Calculated properties

* A-La2O3: PET-OMAD-S (machine-learned potential) (remark: doubtful: it relaxed to a cell whose proportions differ from the given one's by over 8%; without LO-TO splitting) highest-frequency Γ mode without LO–TO splitting 355 cm^-1; vs lab value: highest zone-centre phonon = 408 cm⁻¹ (single crystal, Raman spectroscopy)
* half-Heusler HfNiSn [F-43m]: DFT (PBEsol) (remark: without LO-TO splitting) highest-frequency Γ mode without LO–TO splitting 230 cm^-1
* rock-salt TaC [Fm-3m], -1.6% biaxial strain in the (001) plane: DFT (r2SCAN) (remark: without LO-TO splitting) highest-frequency Γ mode without LO–TO splitting 596 cm^-1
* FeB-type LaSi: DFT (PBEsol) (remark: without LO-TO splitting) highest-frequency Γ mode without LO–TO splitting 319 cm^-1